First-principles data

LC-ωPBE run on RbAlTe2 in C2/c, monoclinic finished: computed band gap = 7.17 eV
DFT-PBEsol run on Ga2AlN2P in Imm2, orthorhombic finished: energy of formation = -0.56 eV/atom
DFT (r2SCAN) run on Ta3VC2 in Pm, monoclinic, using the Ta3NbC2 cell parameters finished: mean distance to the nearest neighbour = 2.153 Å, mean distance from the V site to its 3 nearest neighbours = 2.110 Å
PET-OMat-S (machine-learned potential) run on Ba3SrMg2S6 in Cm, monoclinic finished: lowest optical phonon at the zone centre (negative if imaginary) = 55.62 cm⁻¹
LAK run on Hf5Ta3V4 in I4mm, tetragonal (remark: doubtful: it includes the strain energy of another functional's geometry) finished: energy of formation = 0.15 eV/atom
DFT-PBEsol run on W4Ti3 in R3m, rhombohedral finished: bulk modulus = 218 GPa
hybrid DFT (HSE06) run on IrPtRu2Ni4Si4 in I4mm (remark: doubtful) finished: energy of formation = -0.62 eV/atom
r2SCAN+D3(BJ) run on pyrite-type magnesium dioxide finished: volume = 9.3 Å³/atom
hybrid DFT (HSE06) run on SrRh2B2N in I4/mmm, at 5 GPa finished: volume = 12.1 Å³/atom
DD-r2SCANH run on calcium dicarbide-III finished: computed smallest direct gap = 5.304 eV
DFT-PBEsol run on Hg2SnSiAs4 in I-4 finished: elastic constant C44 = 36.53 GPa, Poisson's ratio (Hill average) = 0.306, longitudinal speed of sound in a polycrystal = 3.765 km/s, transverse speed of sound in a polycrystal = 1.989 km/s, elastic Debye temperature = 223.7 K
rMGGAC run on LaBrClI in Pm, +1.12% shear strain between [100] and [010] finished: computed smallest direct gap = 3.379 eV
DFT (LDA) run on ZnTlAlSeTe3 in P1, triclinic finished: energy of formation = -0.31 eV/atom
DFT-PBEsol run on RbK3Na4S4 in I4mm finished: lowest optical phonon at the zone centre (negative if imaginary) = 69.02 cm⁻¹, mean electronic relative permittivity = 3.618, long-wavelength refractive index (mean over directions) = 1.902, birefringence (extraordinary less ordinary index) = 0.006
hybrid DFT (HSE06) run on PtAg2Cu4 in I4/mmm finished: volume = 15.6 Å³/atom
DFT-PBEsol run on TaNbC in Fmmm, orthorhombic finished: elastic Debye temperature = 476.1 K
optB88-vdW run on CaZnSn in C2/m finished: density of states within about 0.2 eV of the Fermi level = 0.368 states/eV per atom
PET-MAD-S 1.6 (machine-learned potential) run on La4Se3O4 in Amm2, orthorhombic, under biaxial strain of -0.8% in the (010) plane finished: volume = 20.7 Å³/atom; vs observed: unstrained La4Se3O4 (Amm2): volume 21.02 Å³/atom (298 K, diffraction)
DFT-PBEsol run on BaPb3O4 in I4mm, tetragonal, uniaxial strain ∥ [100]: +1.5% finished: energy relative to the unstrained cell = 1.121 meV/atom, uniaxial stress, positive in tension = 1.179 GPa
hybrid DFT (HSE06) run on LaHfAu2Ga2 in P-6m2, hexagonal finished: density of states within about 0.2 eV of the Fermi level = 0.584 states/eV per atom
DFT-PBEsol run on PbCd3TeSSe2 in Cm, monoclinic finished: mean electronic relative permittivity = 8.636, long-wavelength refractive index (mean over directions) = 2.939
DFT (r2SCAN) run on AlLaSn in P4/nmm, tetragonal finished: energy of formation = -0.49 eV/atom
DFT-PBEsol run on BaSrCa2O2S2 in P3m1 finished: bulk modulus = 55 GPa
hybrid DFT (HSE06) run on InGaB2N4 in I-42m, tetragonal, under biaxial strain of +0.8% in the (110) plane finished: computed band gap = 3.14 eV